Simulation summary

Compound; Symmetry; Case; Method; Cell volume per atom [Å³ per atom]; experiment
ordered Sc0.75In0.25N; C2/m; (100)-plane biaxial strain: -0.8%; SevenNet-l3i5+D3(BJ) (machine-learned potential); 11.5; -
S; P3221; pressure: 3 GPa; PBE+D3(BJ); 20.0; S (Fddd) at ambient pressure: volume = 25.52 Å³/atom (diffraction)